Calculated properties

formula, space group, system, theory, remark, result, observed
paramelaconite (Cu4O3), -, -, optPBE-vdW, -, density of states within about 0.4 eV of the Fermi level 0.436 states/eV per atom; spin polarisation near the Fermi level 6.85 %; largest spin moment on one atom 0.274 μB, "ordered moment 0.46 μB (for Cu, on Cu²⁺, the only magnetic site, by neutron diffraction, on a natural single crystal)"
Pd6Zn2B, -, "(111) film, about 9 Å thick (on the ordered crystal's own axes), with Ni for the outermost Pd", r2SCAN meta-GGA, -, work function 4.8 eV, -
LN-type SnZnO3, -, "Nb-on-Sn substitution (NbSn), 12.5% Nb", HSE06 hybrid DFT, -, computed gap between filled and empty levels 0.000 eV, -
Ba3InS4Cl, I4/mcm, -, EV93, -, computed widest gap near the Fermi level 3.328 eV; computed gap between filled and empty levels 3.328 eV, -
tetragonal Al4Ru5Ti, P4/mmm, -, PET-OMAD-S (machine-learned potential), -, lowest optical phonon at the zone centre (negative if imaginary) 77.33 cm⁻¹, -
ZrTiSb2, P21, -, DFT-LDA, doubtful: it includes the strain energy of another functional's geometry, formation energy -0.6 eV/atom, -
tetragonal AgPd2Sc2, P4/mbm, "neutral interstitial B atom (B_i), 30-atom cell", BEEF-vdW, -, density of states within about 0.4 eV of the Fermi level 0.638 states/eV per atom, -
monoclinic GaIn2F6, C2/m, -, DFT (PBEsol), -, computed band gap 0.0 eV, -
KF, Pm-3m, "(110) surface, 9.0 Å film", LAK, -, electron affinity 0.4 eV, -
NaAlP2Se6, C2, "sheet, 1 layer", HSE06+D3, -, ionization energy 6.8 eV, -
Ta4W2Mo3, P-3m1, "Ti substituting for Mo (8-fold site), 1 in 12", r2SCAN meta-GGA, -, density of states within about 0.4 eV of the Fermi level 0.668 states/eV per atom, -
monoclinic NbLi2O3, C2/m, "(010) surface plane, 8.8 Å film", HSE12+SOC, -, computed smallest direct gap 3.124 eV, -
beta-K2SO4-type Ba2SiO4, -, -, DD-RSH-CAM, -, computed widest gap near the Fermi level 8.290 eV; computed gap between filled and empty levels 8.290 eV, -
orthorhombic CuPd3O6, Cmmm, "neutral antisite Cu on the Pd sublattice (CuPd) (4-fold site), 30-atom cell", DFT (PBEsol), -, density of states within about 0.4 eV of the Fermi level 0.346 states/eV per atom, -
TaFe2Pt, I-4m2, "(100) surface, 5.6 Å film", MACE-MPA-0 (machine-learned potential), -, surface energy 2.6 J/m2, -
PtPd2Ge4, R-3m, "(11-20) surface, 9.8 Å film", HSE06 hybrid DFT, -, computed band gap 0.0 eV, -
hexagonal NiCo3, P63/mmc, -, DFT-LDA, -, density of states within about 0.2 eV of the Fermi level 0.719 states/eV per atom; spin polarisation near the Fermi level -52.94 %; largest spin moment on one atom 1.568 μB, -
rhombohedral Ni3PdSc4, R-3m, -, HSE06 hybrid DFT, -, computed band gap 0.0 eV, -
CuZnP2O7, C2, "As substituting for O (site 1 of 4), 1 in 28", BEEF-vdW, doubtful: it includes the strain energy of another functional's geometry, substitution energy 4.6 eV, -
L12 Pd3Ti, -, "Zn-on-Pd substitution (ZnPd), 1 in 24", r²SCAN+SOC, -, density of states within about 0.4 eV of the Fermi level 1.063 states/eV per atom, -
tetragonal Hg2CuBS4, I-4, "(100) surface plane, 5.4 Å film", r2SCAN meta-GGA, -, ionization energy 5.6 eV, -
tetragonal AgZr4, I4/m, "(101) surface plane, 10.7 Å film", DFT (PBEsol), -, work function 3.5 eV, -
ZrTiN, C2/m, "neutral N vacancy, 36-atom cell", HSE06 hybrid DFT, -, density of states within about 0.4 eV of the Fermi level 0.498 states/eV per atom, -
tetragonal TaYbBa2O6, I4/mmm, "neutral Ba vacancy (VBa), 30-atom cell, from the pure elements", DFT (PBEsol), "doubtful: the cells may be in different spin or electronic states, so their differences needn't come from the stated change", formation energy 7.6 eV, -